Simulation summary

According to HSE06 hybrid DFT, Y₂Se₂S (No. 11) has a calculated band gap of 2.13 eV. According to r2SCAN+U, IrFeF₆ (No. 148) has a net magnetization of 0.62 μB per atom. As measured, CdCsBr3 (P63/mmc) has a formation enthalpy of -1.54 eV/atom (powder, 298.1 K, solution calorimetry). According to r2SCAN+rVV10, CdCsBr₃ (No. 74) has a formation energy of -1.48 eV/atom. According to r2SCAN+U, TcCrBa₂O₆ (No. 166) has a net magnetization of 0.10 μB per atom. At the r2SCAN meta-GGA level, In₈PtLu₂ (No. 123) (spin-unpolarized) shows a compression modulus of 72 GPa. At the DFT (PBE) level, CoTa₃Ge (No. 26) shows a density of 13.96 g/cm³, a signed distance to the hull of all other phases (positive above) of 73 meV/atom, a crystal binding energy relative to isolated atoms of 6.88 eV/atom and a density of states at the Fermi level of 1.00 per eV per atom. At the HSE06 hybrid DFT level, Hg₂PbI₆ (No. 12) shows a calculated band gap of 2.19 eV. According to DFT (PBE), AlBO₃ (No. 119) has a formation energy of -2.49 eV/atom. At the r2SCAN meta-GGA level, AlCa₄AsS₄ (No. 156) shows a formation energy of -2.04 eV/atom. According to r2SCAN+U, NaMn2F6 (R3) has a formation energy of -2.87 eV/atom. According to r2SCAN meta-GGA, GaMgCe (No. 189) (remark: the magnetic order is undecided) has a net magnetization of 0.00 μB per atom. According to HSE06 hybrid DFT, CaB2O4 (C2/c) has a calculated band gap of 7.27 eV. According to r2SCAN+rVV10, Be₂Rh₂La (No. 139) has a V/N of 15.7 Å^3/atom. At the r2SCAN meta-GGA level, FeMnTl₃S₄ (No. 1) shows a formation energy of -0.63 eV/atom. According to r2SCAN+U, IrNiMg₂O₆ (No. 146) has a V/N of 10.4 Å^3/atom. Experiment gives RhZr (Pm-3m) a volume of 17.89 Å³/atom (diffraction). At the r2SCAN meta-GGA level, B2 RhZr shows a V/N of 17.7 Å^3/atom. According to r2SCAN meta-GGA, CdPt₂Ca₂ (No. 71) has a calculated band gap of 0.00 eV. At the r2SCAN+rVV10 level, Na5LiBiAs (P4/nmm) shows a density of 3.65 g/cm³ and a crystal binding energy relative to isolated atoms of 2.13 eV/atom. As measured, BiOF (P4/nmm) has a band gap of 3.6 eV (approximate value). According to HSE06 hybrid DFT, BiOF (No. 37) has a calculated band gap of 5.04 eV. At the r2SCAN meta-GGA level, RuScMg₂O₆ (No. 1) shows a signed distance to the hull of all other phases (positive above) of 25 meV/atom. At the r2SCAN+rVV10 level, MgNa₃SbTe (No. 160) shows a net magnetization of 0.00 μB per atom. At the DFT (PBE) level, LiZr2Si2 (P4/mbm) shows a formation energy of -0.66 eV/atom. At the r2SCAN meta-GGA level, Pd₂NiLi (No. 99) (remark: the magnetic order is undecided) shows a maximum on-site magnetic moment of 0.93 Bohr magnetons, a saturation magnetisation μ_0M_s of 0.22 T, a magnitude of the spin polarisation of the Fermi-level density of states of 31 % and an energy of the lowest non-ferromagnetic order relative to the ferromagnetic state of 0.0 meV per magnetic atom. According to r2SCAN+rVV10, AgRbO₂ (No. 63) has a compression modulus of 34 GPa.